We ran PBE+D3(BJ) on a sheet of BiSbTe₃ in P2/m (layer count 1) and found that its formation energy from the elements is -0.08 eV per atom.
We ran WC on the (110) surface of TaNb3 in Fm-3m (7.0 Å film) and found that its density of states within about 0.2 eV of the Fermi energy is 1.391 states/eV per atom.
We ran GGA-PBE on the Nb_Ta defect in TaW₂ in P3̄m1 (site fraction 1/9) and found that its length of lattice vector a is 4.550 angstrom, its lattice constant c is 2.798 angstrom, its mean distance between the dopant and its 8 nearest neighbours is 2.792 angstrom and its per-atom volume change ΔV/V_0 is -0.020 %.
We ran GGA-PBE on a sheet of C₃Pb₃Si₂ (remark: doubtful) and found that its work function is 4.15 eV.
When the Cd_Li defect in LiRbSe in P4/nmm (site fraction 1/8) is calculated with r²SCAN, the length of lattice vector a is 4.653 angstrom, the lattice constant c is 7.643 angstrom, the mean distance between the dopant and its 4 nearest neighbours is 2.851 angstrom and the per-atom volume change ΔV/V_0 is 4.011 %.
We ran LAK on the (100) surface of MgPbO2 in P4/nmm (4.0 Å film) and found that its EA is 2.83 eV.
When Ba₂K₅Sb₃ in I4/mmm is calculated with PET-MAD-S 1.6 (machine-learned potential), the VRH shear modulus G is 8.63 GPa, the Hill Young's modulus E_H is 21.68 GPa, the stiffness matrix element C11 is 29.71 GPa, the stiffness matrix element C12 is 9.39 GPa, the stiffness matrix element C13 is 8.97 GPa and the stiffness matrix element C33 is 20.91 GPa.
We ran LDA on the (001) surface of W2MoSi6 in Immm (9.7 Å film) (remark: doubtful: it includes the strain energy of another functional's geometry) and found that its surface formation energy is 3.16 J/m².
When the Mn_Cu defect in Cu₃Ni in Pm3̄m (dopant: Mn, 4.17%) is calculated with GGA-PBEsol, the length of lattice vector a is 3.542 angstrom, the mean distance between the dopant and its 12 nearest neighbours is 2.512 angstrom and the per-atom volume change ΔV/V_0 is 0.482 %.
When the neutral Vac_In defect (next to 4 Sb) in AlAsInSb in P3m1 (relative to the pure elements, supercell of 36 atoms) is calculated with GGA-PBEsol (remark: doubtful), the E_f is 1.09 eV.
We ran r²SCAN+rVV10 on CHf₂NZr in R3m and found that its density of states within about 0.4 eV of the Fermi energy is 0.477 states/eV per atom.
We ran GGA-PBE on CdNiO₂(112̄0) in P3m1 (6.5 Å slab) and found that its work function is 4.29 eV.
When the Fe_Ir defect in fcc iridium (site fraction 1/27) is calculated with GGA-PBE, the substitution energy E_sub is -0.27 eV.
We ran GGA-PBEsol on the (010) surface of HfSiO4 in Cmmm (6.5 Å film) and found that its ⟨d_NN⟩ is 1.825 angstrom, its slab thickness between the outermost nuclei is 5.860 angstrom and its smallest interatomic separation is 1.724 angstrom.
We ran r²SCAN+rVV10 on the neutral Vac_Ni defect in NiPtSi₂ in Pmc2₁ (32 atoms per supercell) and found that its density of states within about 0.4 eV of the Fermi energy is 0.251 states/eV per atom.
We ran PET-OMat-S (machine-learned potential) on Al₂AsB₃InSb₅ in P1 and found that its VRH shear modulus G is 35.82 GPa, its Hill Young's modulus E_H is 89.75 GPa, its highest Γ-point phonon frequency of the simulation cell is 535.6 cm^-1, its mixing energy relative to Al₂InB₃Sb₆ and Al₂InB₃As₆ in the Cm structure is -39.19 meV atom⁻¹, its isotropic Poisson ratio (VRH) is 0.253 and its calculated Vickers hardness (empirical relation) is 5.409 GPa.
When a (111) film of nickel disilicide (NiSi₂) (approximately 12 Å thick) is calculated with rSCAN, the calculated band gap is 0.00 eV.
When Bi₂V₃ in R3̄m is calculated with rev-vdW-DF2, the density of states within about 0.4 eV of the Fermi energy is 0.942 states/eV per atom.
When CrHfN₄Zr₂ in R3m is calculated with GGA-PBE, the length of lattice vector a is 3.195 angstrom and the lattice constant c is 30.29 angstrom.
When a sheet of PtS₄Sn in C2/m (2-layer stack) is calculated with HSE06@PBE, the ionisation energy is 6.64 eV.
We ran GGA-PBEsol on CaMnO3 in Pnma (remark: not the ground state) and found that its total magnetic moment per atom is 0.60 μ_B/atom.
When ScLaBiFeO6 in R3 is calculated with r²SCAN+rVV10 (remark: not the ground state), the calculated band gap is 1.83 eV.
We ran MACE-MPA-0 (machine-learned potential) on BaSrZrSnO6 in I4/mmm and found that its highest Γ-point phonon frequency of the simulation cell is 785.4 cm^-1.
We ran HSE06+D3(BJ) on the neutral Vac_Al defect (next to 1 As and 3 P) in Al₂AsP in R3m (28 atoms per supercell) and found that its calculated largest eigenvalue gap in the neighborhood of the Fermi level is 1.180 eV, its calculated HOMO-LUMO gap is 0.677 eV, its net magnetic moment of the simulation cell (spin only) is 3 μ_B and its largest local magnetic moment (spin contribution) is 0.307 μ_B.
We ran HSE06@PBE on the (100) surface of Si2CN4 in Aea2 (13.8 Å film) and found that its EA is 2.31 eV.
When the (11-20) surface of Al5PAs4 in R3m (8.0 Å film) is calculated with PBE+D3, the EA is 4.11 eV.
When the W_Ta defect in Li₂NbO₆Ta in R3 (site fraction 1/4) is calculated with GGA-PBE (remark: doubtful), the net magnetic moment of the simulation cell (spin only) is 0.312 μ_B and the largest local magnetic moment (spin contribution) is 0.130 μ_B.
We ran PW91 on MoN₂Ru in P6₃/mmc (remark: doubtful: it includes the strain energy of another functional's geometry) and found that its formation energy from the elements is -0.15 eV per atom.
We ran GGA-PBE on a (100) film of GePt₂Si (approximately 7 Å thick, indexed in the ordered unit cell, with Pb on the outermost Ge sites) and found that its density of states within about 0.2 eV of the Fermi energy is 0.410 states/eV per atom.
We ran GGA-PBEsol on FeSb₂Sc₆ in P6̄2m and found that its length of lattice vector a is 7.547 angstrom, its lattice constant c is 3.839 angstrom, its volumetric mass density is 4.991 g/cm3, its ⟨d_NN⟩ is 2.795 angstrom and its avg. distance from Sc to its 2 NNs is 2.789 angstrom. In experiments on FeSb2Sc6 (P-62m), a = 7.587, c = 3.937 Å (diffraction).
We ran r²SCAN+SOC on the La_Y defect in yttrium dialuminide (YAl₂) in Fd3̄m (site fraction 1/8) and found that its substitution energy E_sub is 0.37 eV.
We ran GGA-PBEsol on BaCP₂(101̄0) in R3̄m (4.5 Å slab) and found that its surface formation energy is 0.20 J/m².